Simulation summary

formula	space group	case	method	remark	result	observed
Ca2SbI	R-3m, #166	-	r2SCAN	-	electron effective mass 0.41 m0	-
Na3F2Cl	P-3m1, #164	-	WC	-	E_form -2.48 eV atom⁻¹	-
WTaAl10	P312, #149	-	PBEsol	-	calculated E_gap 0.00 eV	-
Rh3Al2In	P4/mmm, #123	-	rev-vdW-DF2	doubtful: it includes the strain energy of another functional's geometry	E_form -0.84 eV atom⁻¹	-
TiNb3CN3	Pm-3m, #221	-	HSE06	-	E_form -1.13 eV atom⁻¹	-
Pd3Zn	Pm-3m, #221	+1.5% biaxial strain in the (001) plane	r2SCAN	-	DOS within ~0.2 eV of E_F 0.983 states/eV per atom; ⟨v_F⟩ 3.675 10⁵ m/s; E_strain 1.303 meV atom⁻¹; average in-plane stress (tensile positive) 0.768 GPa	-
YHfTaO6	P42nm	-	r2SCAN	-	E_form -3.57 eV atom⁻¹	-
Zn5Pb	R32, #155	on the lattice of Ni5Pb	HSE06	-	calculated E_gap 0.00 eV	-
TiZr3	Pmm2, #25	-	LDA	-	DOS within ~0.2 eV of E_F 1.176 states/eV per atom	-
La2AsTe	R-3m, #166	-	PBEsol	-	incompressibility 66 GPa	-
MgTe	F-43m, #216	+1% uniaxial strain along [001]	r2SCAN	-	density 3.725 g/cc; mean distance to the closest neighbouring atom 2.802 Å; shortest bond length from Mg to its first coordination sphere 2.802 Å; longest Mg bond length in the first coordination shell 2.802 Å; average transverse strain -0.395 %	unstrained MgTe (phase not stated): density = 3.86 g/cm³ (hexagonal)
phi-AgIn2	I4/mcm, #140	at 0.5 GPa	vdW-DF-cx	-	calculated E_gap 0.00 eV	AgIn2 (C16, I4/mcm) at ambient pressure: band gap = 0 eV (a metal, no gap)
CdZnGe	Cmcm	-	AM05	doubtful: the cell's symmetry or starting geometry may have kept it from a lower structure	E_form 0.24 eV atom⁻¹	-
BaNiIn	P63/mmc, #194	-	N12	-	average volume per atom 27.6 Å^3/atom	-
AlRh2NiC	P4/mmm	-	HSE06	-	average volume per atom 11.9 Å^3/atom	-
Ti6GaC	R-3, #148	-	MACE-MPA-0 (machine-learned potential)	without LO-TO splitting	top zone-centre optical mode 568 cm-1	-
In4Bi	P-3m1	-	PBEsol	without LO-TO splitting	top zone-centre optical mode 118 cm-1	-
La2Ga2TeSe3	Pm, #6	-	PBEsol	doubtful	static dielectric constant κ 27.1	-
AuTaO3	R-3c, #167	-	HSE06	-	calculated smallest direct gap 2.565 eV	-
Sc4Ga5Si3	Cm, #8	-	r2SCAN+D3(BJ)	doubtful: the cell and its end members may not have kept one structure	mixing enthalpy with respect to Cmcm ScSi2 and Cmcm ScGa2 39.55 meV atom⁻¹	-
CaWO4	P2/c	-1.6% biaxial strain in the (100) plane	PBEsol	-	E_strain 3.421 meV atom⁻¹; average in-plane stress (tensile positive) -2.767 GPa	-
MgZn3S4	P-43m	-	HSE06	-	E_form -1.09 eV atom⁻¹	-
Ru2AlGa	P4/mmm, #123	-	r2SCAN	-	average volume per atom 13.4 Å^3/atom	-
Ba2AuO2F	R-3m	-	PBEsol+D3	doubtful	hole effective mass (harmonic mean over directions) 3.354 m0	-
Bi2GeO5	Cmc21, #36	+2% biaxial strain in the (001) plane	HSE06	-	calculated smallest direct gap 3.856 eV	Bi2GeO5 (orthorhombic, Cmc21): optical gap = 3.35 eV (powder, nanostructure, from absorption edge near 370 nm, nanosheet microflowers, UV-vis diffuse reflectance)
Gd3YO	Pm-3m, #221	at 0.5 GPa	PBEsol	-	lattice parameter along the a axis 4.889 Å; density 8.194 g/cc; mean distance to the closest neighbouring atom 2.647 Å; avg. NN distance at the Gd site (2 neighbors) 2.445 Å	-
MgSnP2O8	C2/m, #12	-1% biaxial strain in the (100) plane	DD-RSH-CAM	-	calculated smallest direct gap 7.526 eV	-
rutile SnO2	P42/mnm, #136	-2% biaxial strain in the (110) plane	PET-OMat-S+D3(BJ) (machine-learned potential)	-	average volume per atom 12.0 Å^3/atom	unstrained SnO2 (P42/mnm): volume = 11.97 Å³/atom (diffraction)
Ti3Ga	Pm-3n, #223	-	r2SCAN	-	resistivity ρ at 300 K 85.3 micro-ohm cm	-
In2AlGaSe4	P1	-	PBEsol	-	electron effective mass 0.24 m0	-
Ba4Te3O	Pm-3m, #221	-	PBEsol	doubtful: the cell and its end members may not have kept one structure	mixing enthalpy with respect to Fm-3m BaO and Fm-3m BaTe 320.0 meV atom⁻¹	-
Mg2Hg4TeSe5	Cm, #8	-	PET-OMat-S (machine-learned potential)	-	average volume per atom 30.5 Å^3/atom	-